Simulation summary

indium monoselenide, sheet, bilayer, parallel stacking, Se over In by HSE06 → conduction band minimum below the vacuum level 4.30 eV
ZrTaN2 (C2/m) by TPSS → mean density of states in a window of roughly ±0.4 eV centred on EF 0.335 states/eV per atom
bismuth selenide, sheet, bilayer, parallel stacking, Se over Bi by LDA → interlayer binding energy of the bilayer 0.203 J/m²
MoSSe, sheet, 180°-twisted bilayer, S-on-Mo stacking by PBE+D3(BJ) → interlayer binding energy of the bilayer 0.523 J/m²
Zn2STe (P-4m2) by PBE (remark: doubtful: it includes the strain energy of another functional's geometry) → heat of formation -0.64 eV/atom
L10 AgPd (P4/mmm), m/n superlattice, m = 1, n = 1 by r²SCAN → product of resistivity and electron mean free path along the c direction 12.96 10⁻¹⁶ Ω m²
RbLiSe2 (P63/mmc) by PET-OMAD-S+D3(BJ) (machine-learned potential) → heat of formation -0.74 eV/atom
zirconium titanium bromide ZrTiBr2, sheet by r²SCAN (remark: doubtful: it includes the strain energy of another functional's geometry) → heat of formation -1.04 eV/atom
Co2Ni2SiGe3 (Pm), m/n superlattice, m = 1, n = 1 by PBE → mean density of states in a window of roughly ±0.4 eV centred on EF 0.421 states/eV per atom
K2Cu2MnCdS4 (P-4m2), 2 + 2 superlattice by optB86b-vdW+U → highest spin magnetic moment among all atomic sites 4.472 Bohr magnetons
SnMoNi6 (P21/m), 2 + 2 superlattice by PET-OMat-S (machine-learned potential) → V/N 12.4 Å³/atom
Al2Ga2P3As (Pm), m/n superlattice, m = 2, n = 2 by AM05 → harmonic mean of the directional hole effective masses 0.235 m₀
ferroelectric LiNbO3 (R3c) by PBEsol → V/N 10.5 Å³/atom [lab value: volume 10.62 Å³/atom (293 K, diffraction)]
Mg2Zn2S3Se (Cm), m/n superlattice, m = 4, n = 4 by GLLB-SC → conduction-band effective mass 0.25 m₀
NbW2CrAsP (P4mm), 1 + 1 superlattice by PBE → volumetric mass density 11.24 g/cm³, mean NN distance 2.569 Å, lattice parameter along the a axis 3.213 Å, unit-cell edge length c 8.845 Å, mean nearest-neighbour (NN) distance of phosphorus for a coordination number of 14 2.892 Å, mean nearest-neighbour (NN) distance of arsenic for a coordination number of 14 2.909 Å
intermetallic Ta2Mo (Fmmm) by PBE → heat of formation -0.07 eV/atom